First-principles data

LaSiH (space group Cmcm); r2SCAN+rVV10; D_calc: 5.20 g/cm^3; decomposition energy (negative if stable): -83 meV atom⁻¹; cohesive energy: 4.63 eV per atom; electronic DOS g(EF): 0.16 per eV per atom
CsAcGeTe4 (space group P21); DFT-r2SCAN; net spin moment: 0.00 μB/atom
Sr2BeSb2 (space group Ibam); r2SCAN+rVV10; E_f: -0.93 eV per atom
KHBr2 (space group I4/mcm); r2SCAN+rVV10; net spin moment: 0.00 μB/atom
CaZrN2 (space group R-3m); DFT-r2SCAN; cell volume per atom: 13.3 A^3/atom
InF3 (indium fluoride) (space group R-3c); DFT-r2SCAN; cell volume per atom: 14.8 A^3/atom; vs measured: volume 15.19 Å³/atom (diffraction)
TiSeCl (space group Pmmn); rev-vdW-DF2; net spin moment: 0.00 μB/atom
LaSbF6 (space group Amm2); r2SCAN+rVV10; net spin moment: 0.00 μB/atom